{"compound": "Mg5Hg3S4Se4", "space_group": "R3m", "method": "PBE", "formation energy per atom [eV atom⁻¹]": -0.88}
{"compound": "TiWAl4", "space_group": "F222, #22", "method": "LDA", "near-Fermi-level density of states (DOS, window half-width ≈ 0.2 eV) [states/eV per atom]": 1.085, "largest on-site spin moment [μ_B]": 0.001}
{"compound": "cubic AlP", "system": "uniaxial strain ∥ [110]: -1.5%", "method": "r2SCAN+D3(BJ)", "remark": "without LO-TO splitting", "ω_max(Γ) [1/cm]": 450, "experiment": "unstrained AlP (F-43m): zone-centre TO phonon = 13.2 THz"}
{"compound": "Ir", "space_group": "Im-3m", "method": "LDA", "near-Fermi-level density of states (DOS, window half-width ≈ 0.2 eV) [states/eV per atom]": 2.415, "largest on-site spin moment [μ_B]": 0.000, "structural energy difference ΔE relative to the fcc phase [meV atom⁻¹]": 680.8}
{"compound": "NbW3Mo2", "space_group": "Amm2, #38", "system": "+2.25% strain along [010], no Poisson relaxation", "method": "rSCAN", "calculated electronic band gap [eV]": 0.00}
{"compound": "NbCrAlC", "space_group": "P-6m2, #187", "method": "optB88-vdW", "calculated electronic band gap [eV]": 0.00}
{"compound": "hcp Zn", "space_group": "P63/mmc, #194", "system": "+2% strain along [0001], no Poisson relaxation", "method": "PBE+D3(BJ)", "remark": "doubtful", "average band velocity magnitude at EF [10⁵ m/s]": 14.96, "E_strain [meV atom⁻¹]": 1.683}
{"compound": "ZrMoCN", "space_group": "P3m1, #156", "method": "PET-MAD-S 1.6 (machine-learned potential)", "formation energy per atom [eV atom⁻¹]": -0.84}
{"compound": "wurtzite InN", "system": "uniaxial strain ∥ [0001]: -1%", "method": "AM05", "volume [Å3/atom]": 15.4, "experiment": "unstrained InN (P63mc): volume = 15.39 Å³/atom (diffraction)"}
{"compound": "Li2AsTaO6", "space_group": "R3, #146", "method": "MACE-MPA-0+D3(BJ) (machine-learned potential)", "volume [Å3/atom]": 10.4}
{"compound": "Hf2GeSiO8", "space_group": "I-4, #82", "method": "PBEsol", "me* [m_0]": 1.21}
{"compound": "Hg3Zn", "space_group": "Pm-3m, #221", "method": "PW91", "near-Fermi-level density of states (DOS, window half-width ≈ 0.2 eV) [states/eV per atom]": 0.358, "average band velocity magnitude at EF [10⁵ m/s]": 9.897}
{"compound": "InGa3Al2P6", "space_group": "P-4m2, #115", "method": "PBEsol", "me* [m_0]": 0.34}
{"compound": "HfZr3AlN3", "space_group": "P-6m2, #187", "method": "PBEsol", "volume [Å3/atom]": 13.8}
{"compound": "SrCaRu2O6", "space_group": "I-42m", "system": "+2% biaxial strain in the (001) plane", "method": "PBEsol", "remark": "doubtful", "net magnetization [Bohr magnetons per atom]": 0.08}
{"compound": "In3GaTe2Se2", "space_group": "P3m1, #156", "system": "-3.6% (0001) biaxial strain", "method": "r2SCAN+rVV10", "E_strain [meV atom⁻¹]": 21.60, "mean biaxial stress (tension positive) [GPa]": -3.282}
{"compound": "cubic perovskite BaTiO3", "system": "+2% strain along [111], no Poisson relaxation", "method": "GW (G₀W₀@PBE)", "calculated electronic band gap [eV]": 2.81, "experiment": "unstrained BaTiO3 (Pm-3m): band gap = 3.41 eV (thermal gap from high-temperature equilibrium conductivity (above 600 C), conductivity minimum vs PO2)"}
{"compound": "CoMnCTe", "space_group": "Pmn21, #31", "method": "MACE-MPA-0 (machine-learned potential)", "formation energy per atom [eV atom⁻¹]": 0.20}
{"compound": "Ge2Sn3SiN8", "space_group": "Pm", "system": "-1.5% biaxial strain in the (100) plane", "method": "r2SCAN", "a-axis lattice constant [Å]": 8.423, "length of lattice vector b [Å]": 3.168, "unit-cell parameter c [Å]": 8.309, "ρ [g/cc]": 5.492, "average nearest-neighbor distance [Å]": 1.855, "min. N–1NN distance [Å]": 1.728}
{"compound": "ZrTiSiGe", "space_group": "Pmmm, #47", "method": "PBE", "volume [Å3/atom]": 17.3}
{"compound": "Cu2AlN2I", "space_group": "I-4m2", "method": "SevenNet-l3i5 (machine-learned potential)", "formation energy per atom [eV atom⁻¹]": 0.04}
{"compound": "scacchite (MnCl2)", "space_group": "R-3m", "method": "LDA", "remark": "not the ground state", "lowest q = 0 optical phonon frequency ν_opt (minus sign if imaginary) [1/cm]": 151.1}
{"compound": "FeCoNi6", "space_group": "R-3m, #166", "method": "PET-OMat-S (machine-learned potential)", "volume [Å3/atom]": 11.0}
{"compound": "Sr3ReCrO7", "space_group": "I4mm, #107", "method": "PBE+U", "formation energy per atom [eV atom⁻¹]": -2.73}